First-principles data

When cubic Cd₃GaN (space group Pm3̄m, no. 221) is calculated with PBE, the volume is 20 Å³ per atom.
We ran PET-OMat-S (machine-learned potential) on tetragonal HfNi₂Si₂ (space group I4/mmm, no. 139) (under an applied pressure of 3 GPa) and found that its volume is 13 Å³ per atom.
We ran PBE on W3Fe3C (space group Fd-3m) and found that its volume is 12 Å³ per atom.
We ran BLYP on monoclinic CdZn₃O₄ (space group Pm, no. 6) ((001) biaxial strain, ε = +3%) and found that its volume is 14 Å³ per atom.
When orthorhombic SnGe₃S₄ (space group Cmmm, no. 65) is calculated with PBE, the volume is 21 Å³ per atom.
When orthorhombic VO₂ (vanadium(IV) oxide) (space group Imma, no. 74) is calculated with PBEsol, the volume is 16 Å³ per atom. When VO2 (P21/c) is measured, the volume is 9.79 Å³/atom (diffraction).
When tetragonal CoIrAl₂ (space group P4/mmm, no. 123) is calculated with PBE, the volume is 13 Å³ per atom.
When orthorhombic Cd₃SeTe₂ (space group Imm2, no. 44) ((001) biaxial strain, ε = +2.25%) is calculated with PBEsol, the volume is 32 Å³ per atom.
When double perovskite Ba₂NiMoO₆ (under an applied pressure of 4.5 GPa) is calculated with PBE, the volume is 13 Å³ per atom. Experimentally, Ba2NiMoO6 (Fm-3m) at ambient pressure has a volume of 13.03 Å³/atom (diffraction).
When cubic perovskite calcium zirconium trioxide is calculated with PBE, the volume is 14 Å³ per atom. Experiment gives it a volume of 12.99 Å³/atom (diffraction).
We ran PBE+D3(BJ) on triclinic Cs₂SiTe₄ (space group P1̄, no. 2) and found that its volume is 43 Å³ per atom.
We ran PBEsol on orthorhombic W₃Ge₂Si₄ (space group Fmm2, no. 42) (+2.4% strain applied along the [010] axis) and found that its volume is 14 Å³ per atom.
When rhombohedral SbNiO₃ (space group R3, no. 146) is calculated with PBE+U, the volume is 12 Å³ per atom.
We ran LDA on tetragonal HfS₂ (hafnium(IV) sulfide) (space group P4₂/nmc, no. 137) and found that its volume is 19 Å³ per atom.
When Ti2HfCN2 (space group P3m1) (+1.2% biaxial strain in the (0001) plane) is calculated with RPBE, the volume is 11 Å³ per atom.
We ran r2SCAN on monoclinic Ti₂CuAl₃ (space group Cm, no. 8) ((010) biaxial strain, ε = -1.5%) and found that its volume is 15 Å³ per atom.
When CuAu-ordered InGaSb₂ ((110) biaxial strain, ε = -4.5%) is calculated with PET-MAD-S 1.6 (machine-learned potential), the volume is 30 Å³ per atom.
When tetragonal La₂MnFeO₆ (space group P4/mmm, no. 123) (under an applied pressure of 5 GPa) is calculated with MACE-MPA-0 (machine-learned potential), the volume is 12 Å³ per atom.
When orthorhombic Pb₃ZrTi₂O₉ (space group Pmm2, no. 25) ((001) biaxial strain, ε = -1%) is calculated with PBEsol, the volume is 13 Å³ per atom.
We ran MACE-MPA-0 (machine-learned potential) on monoclinic Al₂ScInN₄ (space group P2/m, no. 10) and found that its volume is 10 Å³ per atom.
We ran r2SCAN on L10 FeNi (space group P4/mmm) (-2% uniaxial strain along [110]) and found that its volume is 11 Å³ per atom. When unstrained FeNi (P4/mmm) is measured, the volume is 11.49 Å³/atom (diffraction).
We ran SevenNet-l3i5 (machine-learned potential) on O3-NaTiO₂ and found that its volume is 11 Å³ per atom.
When Al5P2As3 (space group I-4m2) is calculated with GFN1-xTB (tight binding), the volume is 21 Å³ per atom.
When orthorhombic Nb₂CSi (space group Pmmn, no. 59) (under an applied pressure of 3 GPa) is calculated with PBEsol, the volume is 14 Å³ per atom.